Calculated properties

crystal & symmetry & case & functional & calculated band gap [eV] & lab value \\
\hline
tetragonal GaPO$_4$ & I-4 & uniaxial strain ε = +1% along [110] & DSH & 9.85 & unstrained GaPO4 (P3121): band gap = 7.1 eV \\